* CoMn$_5$Ni (R3m, rhombohedral): PET-OMat-S (machine-learned potential) (remark: without LO-TO splitting) top zone-centre optical mode 264 cm-1
* Ba$_2$BiHf$_2$O$_9$Sc (Cmmm, orthorhombic): SevenNet-0+D3(BJ) (machine-learned potential) (remark: without LO-TO splitting) top zone-centre optical mode 751 cm-1
* S$_6$SeSn$_4$Te (R3m, rhombohedral): PET-OMat-S (machine-learned potential) (remark: without LO-TO splitting) top zone-centre optical mode 288 cm-1
* Pb$_2$SrTe$_3$ (P$\bar{3}$m1, trigonal): DFT (LDA) (remark: without LO-TO splitting) top zone-centre optical mode 142 cm-1
* AgCo$_4$ (R$\bar{3}$m, rhombohedral): EAM (force field) (remark: without LO-TO splitting) top zone-centre optical mode 298 cm-1
* Al$_6$Ga$_2$Rh (P$\bar{6}$2m, hexagonal): DFT-PBEsol (remark: without LO-TO splitting) top zone-centre optical mode 309 cm-1
* C$_2$SnV$_4$Zn (P$\bar{6}$m2, hexagonal): PET-OMat-S (machine-learned potential) (remark: without LO-TO splitting) top zone-centre optical mode 666 cm-1
* Ni$_7$Ta$_6$ (R$\bar{3}$m, rhombohedral): PET-OMat-S (machine-learned potential) (remark: without LO-TO splitting) top zone-centre optical mode 343 cm-1
* Co3CuNi4 (P4/mmm): SevenNet-0 (machine-learned potential) (remark: without LO-TO splitting) top zone-centre optical mode 263 cm-1
* MoRh$_4$Ti$_5$ (P4/mmm, tetragonal): DFT-PBEsol (remark: without LO-TO splitting) top zone-centre optical mode 310 cm-1
* P$_4$Rb$_4$TiZr (I222, orthorhombic): PET-OMat-S (machine-learned potential) (remark: without LO-TO splitting) top zone-centre optical mode 369 cm-1
* HfInPd$_2$ (P4/mmm, tetragonal), uniaxially strained by -1.5% along [100]: DFT-PBEsol (remark: without LO-TO splitting) top zone-centre optical mode 164 cm-1
* Cu$_3$Ni$_4$ (I4/mmm, tetragonal): DFT-PBEsol (remark: without LO-TO splitting) top zone-centre optical mode 291 cm-1
* CaMgCo4 (F-43m): SevenNet-0 (machine-learned potential) (remark: without LO-TO splitting) top zone-centre optical mode 277 cm-1
* C$_2$H$_6$O$_6$ (P2$_1$/c, monoclinic), pressurized to 6 GPa: r2SCAN+D3(BJ) (remark: without LO-TO splitting) top zone-centre optical mode 3141 cm-1 [experimental value: C2H6O6 (P21/c) at ambient pressure: highest zone-centre phonon = 3498 cm⁻¹ (295 K, polarized infrared reflectance)]
* SiSn (P6$_3$mc, hexagonal), +3% (0001) biaxial strain: DFT-PBEsol (remark: without LO-TO splitting) top zone-centre optical mode 330 cm-1
* IrNi$_3$Y$_4$ (I4/mmm, tetragonal): DFT-PBEsol (remark: without LO-TO splitting) top zone-centre optical mode 208 cm-1
* Pt2S3Te (P3m1): rVV10 (remark: without LO-TO splitting) top zone-centre optical mode 304 cm-1
* AgSe$_8$W$_6$ (R$\bar{3}$, rhombohedral): GFN1-xTB (tight binding) (remark: without LO-TO splitting) top zone-centre optical mode 293 cm-1
* MgN$_4$Sn$_3$ (Pm$\bar{3}$m, cubic): vdW-DF-cx (remark: without LO-TO splitting) top zone-centre optical mode 403 cm-1
* MnPdS2 (R-3m): PET-OMat-S (machine-learned potential) (remark: without LO-TO splitting) top zone-centre optical mode 419 cm-1
* BaCdOSb$_2$Sr$_2$ (I4mm, tetragonal): MACE-MPA-0 (machine-learned potential) (remark: without LO-TO splitting) top zone-centre optical mode 241 cm-1
* TaV2Ni6Mg3 (Cmmm): PET-OMat-S (machine-learned potential) (remark: without LO-TO splitting) top zone-centre optical mode 349 cm-1
* O$_4$Sc$_5$Se (R$\bar{3}$m, rhombohedral): DFT-PBEsol (remark: without LO-TO splitting) top zone-centre optical mode 438 cm-1